Computed values

1. LiRhZr$_2$S$_6$ in R$\bar{3}$: r2SCAN+rVV10 mean atomic volume 20 Å^3/atom
2. enargite-type copper selenophosphate: DFT-PBE mean atomic volume 21 Å^3/atom; vs experimental value: volume 20.45 Å³/atom (diffraction)
3. hexagonal Li2O2 in P63/mmc: r2SCAN+rVV10 mean atomic volume 8 Å^3/atom; vs experimental value: volume 8.47 Å³/atom (diffraction)
4. Lu4In2O9 in C2/m: hybrid DFT (HSE06) mean atomic volume 13 Å^3/atom
5. LiLu$_2$NbO$_6$ in R3: r2SCANh mean atomic volume 12 Å^3/atom
6. KPaO3 in Pm-3m: DFT (r2SCAN) mean atomic volume 17 Å^3/atom
7. UTaO$_5$ in Pma2: r2SCAN+rVV10 mean atomic volume 14 Å^3/atom
8. NaLaNb4O12 in I4/mmm: DFT (r2SCAN) mean atomic volume 14 Å^3/atom
9. WB$_3$P$_5$ in P6$_3$mc, treated as non-magnetic: DFT (r2SCAN) mean atomic volume 13 Å^3/atom
10. SnMoSiO7 in P1: r2SCANh mean atomic volume 12 Å^3/atom
11. KFe$_3$O$_5$ in R32: PBE+U mean atomic volume 12 Å^3/atom
12. UCoSi in Pnma, treated as non-magnetic: DFT (r2SCAN) mean atomic volume 15 Å^3/atom